## WCo5 (Cmmm)
DFT (PBEsol) results
formation energy from the elements: 0.00 eV per atom

## digallium tritelluride (Ga2Te3) (Fmm2, #42)
r²SCAN+D3(BJ) results
formation energy from the elements: -0.20 eV per atom
experiment: Ga2Te3 (F-43m): formation enthalpy -199 kJ/mol (298 K, calorimetry)

## BaSrZr2O6 (Amm2, #38)
SCAN results
formation energy from the elements: -3.66 eV per atom

## Rb2CdSnTe4 (I-42m, #121)
HSE06 hybrid DFT results
formation energy from the elements: -0.76 eV per atom

## CdBiP (C2, #5)
DFT (PBEsol) results
formation energy from the elements: 0.06 eV per atom

## SrGeSe2 (Pmc21, #26)
PET-OMat-S (machine-learned potential) results
formation energy from the elements: -1.13 eV per atom

## In2PBi (I-42d, #122)
DFT (PBEsol) results
formation energy from the elements: -0.06 eV per atom

## ordered Ti0.5Zr0.5O2 (C2/m, #12)
DFT (PBEsol) results
formation energy from the elements: -3.28 eV per atom
experiment: ZrTiO4 (alloy, Pbcn): formation enthalpy -2024 kJ/mol (298.15 K, oxide-melt solution calorimetry)

## Ti5Ga2C3 (R-3m, #166)
DFT-LDA results
remark: doubtful: it includes the strain energy of another functional's geometry
formation energy from the elements: -0.91 eV per atom

## GeCSn6 (Cmm2, #35)
AM05 results
remark: doubtful: it includes the strain energy of another functional's geometry
formation energy from the elements: 0.50 eV per atom

## Co3P2O8 (P-1, #2)
r2SCAN meta-GGA results
formation energy from the elements: -1.87 eV per atom

## TaTiCo3Cu (R3m, #160)
DFT-LDA results
remark: doubtful: it includes the strain energy of another functional's geometry
formation energy from the elements: -0.22 eV per atom

## Ca5Li2 (C2/c, #15)
N12 results
remark: doubtful: it includes the strain energy of another functional's geometry
formation energy from the elements: 0.06 eV per atom

## MoCo3B2 (P6/mmm, #191)
RPA@PBEsol results
remark: doubtful: it includes the strain energy of another functional's geometry
formation energy from the elements: -0.10 eV per atom

## InAl3P3N (Pmm2, #25)
DFT-LDA results
formation energy from the elements: -0.57 eV per atom

## dimanganese nitride (Mn2N) (P-31m, #162)
HSE06 hybrid DFT results
remark: doubtful
formation energy from the elements: -0.08 eV per atom

## Hf4NbCN4 (R3m)
DFT (PBEsol) results
formation energy from the elements: -1.66 eV per atom

## Rb2SI4 (I4/mmm, #139)
MACE-MPA-0+D3(BJ) (machine-learned potential) results
formation energy from the elements: -1.09 eV per atom

## Mo4TiSSe9 (P3m1, #156)
r²SCAN+rVV10 results
formation energy from the elements: -0.68 eV per atom

## InAl4P4As (I-4, #82)
PET-OMAD-S+D3(BJ) (machine-learned potential) results
formation energy from the elements: -0.41 eV per atom

## ordered GaTe0.5Se0.5 (P-6m2, #187)
r²SCAN+D3(BJ) results
formation energy from the elements: -0.52 eV per atom

## Y3Tl (Pm-3m, #221)
PET-OMat-S (machine-learned potential) results
formation energy from the elements: -0.20 eV per atom

## Fe2CoMn3Ni2 (R3m, #160)
DFT (PBEsol) results
remark: doubtful
formation energy from the elements: 0.02 eV per atom

## Ti2CoAl (I4/mmm)
PET-OMat-S (machine-learned potential) results
formation energy from the elements: -0.41 eV per atom